First-principles data

Within r²SCAN, Mg3 P4 Sb2 [P-43m, #215] is found to have a crystallographic density Dx of 3.180 g/cm^3, a mean nearest-neighbour distance of 2.637 Å, a cell parameter a of 6.126 Å and an average distance from the Mg site to its 4 nearest neighbors of 2.643 Å. Within r²SCAN, WTaGe2Si2 [P4mm] is found to have a crystallographic density Dx of 10.63 g/cm^3, a mean nearest-neighbour distance of 2.662 Å, a cell parameter a of 3.294 Å, a unit-cell edge length c of 8.152 Å and an average distance from the Ta site to its 10 nearest neighbors of 2.712 Å. GeH4 [Cmcm] was studied in GGA-PBEsol, where its crystallographic density Dx equals 3.219 g/cm^3, its mean nearest-neighbour distance equals 1.069 Å, its cell parameter a equals 3.873 Å, its b-axis length equals 9.825 Å, its unit-cell edge length c equals 4.156 Å and its average distance from the Ge site to its 3 nearest neighbors equals 2.269 Å. C4 Ta1 Ti3 [P-43m, #215] was studied in DFT-LDA, where its crystallographic density Dx equals 6.047 g/cm^3, its mean nearest-neighbour distance equals 2.024 Å, its cell parameter a equals 4.677 Å and its average distance from the Ta site to its 4 nearest neighbors equals 2.036 Å. Within GGA-PBEsol, Ge2 La1 Sn2 [P-3m1, #164] is found to have a crystallographic density Dx of 6.690 g/cm^3, a mean nearest-neighbour distance of 2.835 Å, a cell parameter a of 4.798 Å, a unit-cell edge length c of 6.494 Å and an average distance from the Sn site to its 4 nearest neighbors of 2.803 Å. Fe1 Mn1 Pd9 Pt1 [P3m1, #156] was studied in GGA-PBEsol, where its crystallographic density Dx equals 12.20 g/cm^3, its mean nearest-neighbour distance equals 2.691 Å, its cell parameter a equals 5.453 Å, its unit-cell edge length c equals 6.682 Å and its average distance from the Pd site to its 12 nearest neighbors equals 2.727 Å. Within GGA-PBEsol, CsKGe2Cl6 [P4/mmm] is found to have a crystallographic density Dx of 3.158 g/cm^3, a mean nearest-neighbour distance of 2.797 Å, a cell parameter a of 5.176 Å, a unit-cell edge length c of 10.40 Å and an average distance from the K site to its 12 nearest neighbors of 3.629 Å. As1 Ga1 S2 Te1 [Imm2, #44] was studied in r²SCAN, where its crystallographic density Dx equals 4.037 g/cm^3, its mean nearest-neighbour distance equals 2.357 Å, its cell parameter a equals 7.207 Å, its b-axis length equals 8.177 Å, its unit-cell edge length c equals 9.392 Å and its average distance from the As site to its 4 nearest neighbors equals 2.557 Å. Within GGA-PBEsol, rock-salt LaSe [Fm-3m] is found to have a crystallographic density Dx of 6.626 g/cm^3, a mean nearest-neighbour distance of 3.011 Å, a cell parameter a of 6.022 Å and an average distance from the Se site to its 6 nearest neighbors of 3.011 Å. Experiment gives it a = 6.063 Å (X-ray diffraction). Within GGA-PBE, Ga1 N3 Sc2 [I4/mmm, #139] is found to have a crystallographic density Dx of 5.044 g/cm^3, a mean nearest-neighbour distance of 2.175 Å, a cell parameter a of 3.160 Å, a unit-cell edge length c of 13.29 Å and an average distance from the Ga site to its 6 nearest neighbors of 2.217 Å. Pb2Zn2S3Se [P3m1] was studied in r²SCAN, where its crystallographic density Dx equals 5.538 g/cm^3, its mean nearest-neighbour distance equals 2.524 Å, its cell parameter a equals 3.979 Å, its unit-cell edge length c equals 15.75 Å and its average distance from the Pb site to its 4 nearest neighbors equals 2.858 Å. Within r2SCAN+rVV10, ordered CdSe0.5Te0.5 [P4/nmm, #129] (relaxed from the Pmn2_1 phase) is found to have a crystallographic density Dx of 7.061 g/cm^3, a mean nearest-neighbour distance of 2.820 Å, a cell parameter a of 4.155 Å, a unit-cell edge length c of 11.75 Å and a shortest Cd nearest-neighbor distance of 2.758 Å. Within GGA-PBEsol, InAlN2 [Cm] (Cm order with 58% unlike pairs) is found to have a crystallographic density Dx of 5.507 g/cm^3 and a mean nearest-neighbour distance of 1.959 Å. HgCd3Zn3Se7 [R3m] was studied in GGA-PBEsol, where its crystallographic density Dx equals 5.959 g/cm^3, its mean nearest-neighbour distance equals 2.508 Å, its cell parameter a equals 4.157 Å, its unit-cell edge length c equals 71.89 Å and its average distance from the Hg site to its 4 nearest neighbors equals 2.616 Å. Zn2ZrTiO6 [R3] was studied in GGA-PBEsol, where its crystallographic density Dx equals 5.378 g/cm^3, its mean nearest-neighbour distance equals 1.917 Å, its cell parameter a equals 5.194 Å, its unit-cell edge length c equals 14.50 Å and its average distance from the Zn site to its 3 nearest neighbors equals 1.975 Å. Within GGA-PBE, Al1 In1 Pt3 Zn3 [Amm2, #38] is found to have a crystallographic density Dx of 12.12 g/cm^3, a mean nearest-neighbour distance of 2.615 Å, a cell parameter a of 4.143 Å, a b-axis length of 7.365 Å, a unit-cell edge length c of 8.289 Å and an average distance from the In site to its 10 nearest neighbors of 2.827 Å. Within GGA-PBEsol, Ag5 Ge2 [R-3m, #166] is found to have a crystallographic density Dx of 9.115 g/cm^3, a mean nearest-neighbour distance of 2.658 Å, a cell parameter a of 4.462 Å, a unit-cell edge length c of 21.70 Å and an average first-shell bond length around the Ag site of 2.937 Å. Within GGA-PBE, Ti [Fm-3m] (-3% biaxial strain in the (110) plane) is found to have a crystallographic density Dx of 4.729 g/cm^3, a mean nearest-neighbour distance of 2.818 Å, a minimum first-shell distance around Ti of 2.818 Å, a longest center-to-vertex distance in the Ti coordination polyhedron of 2.993 Å and an out-of-plane strain ε⊥ for the (110) orientation of 3.019 %. As measured, unstrained Ti (P63/mmc) has a density of 4540 kg/m³ (at STP). Al1 Au1 I1 P1 [R3m, #160] was studied in PBE+D3(BJ), where its crystallographic density Dx equals 7.447 g/cm^3, its mean nearest-neighbour distance equals 2.631 Å, its cell parameter a equals 3.867 Å, its unit-cell edge length c equals 19.72 Å and its average distance from the I site to its 3 nearest neighbors equals 3.025 Å. Within GGA-PBEsol, Pb1 Se1 Te1 Zn1 [R3m, #160] is found to have a crystallographic density Dx of 7.838 g/cm^3, a mean nearest-neighbour distance of 2.839 Å, a cell parameter a of 4.131 Å, a unit-cell edge length c of 20.60 Å and an average distance from the Pb site to its 6 nearest neighbors of 3.112 Å. ThCr2Si2-type LaCo2Si2 was studied in GGA-PBE, where its crystallographic density Dx equals 6.445 g/cm^3, its mean nearest-neighbour distance equals 2.464 Å, its cell parameter a equals 3.975 Å, its unit-cell edge length c equals 10.20 Å and its average distance from the Si site to its 4 nearest neighbors equals 2.294 Å. In experiments on LaCo2Si2 (I4/mmm), a = 4.018, c = 10.08 Å (diffraction). C1 Se4 Sn1 [C2, #5] (P = 7.5 GPa) was studied in GGA-PBEsol, where its crystallographic density Dx equals 6.566 g/cm^3, its mean nearest-neighbour distance equals 2.231 Å and its average first-shell bond length around the Se site equals 2.344 Å. Within GGA-PBE, B1 scandium arsenide (+2% (001) biaxial strain) is found to have a crystallographic density Dx of 4.661 g/cm^3, a mean nearest-neighbour distance of 2.726 Å, a minimum first-shell distance around As of 2.726 Å, a longest center-to-vertex distance in the As coordination polyhedron of 2.799 Å and an out-of-plane strain ε⊥ for the (001) orientation of -0.659 %. ScB2AlN4 [P-42m] was studied in GGA-PBEsol, where its crystallographic density Dx equals 3.517 g/cm^3, its mean nearest-neighbour distance equals 1.732 Å, its cell parameter a equals 4.031 Å, its unit-cell edge length c equals 4.347 Å and its average distance from the B site to its 4 nearest neighbors equals 1.661 Å.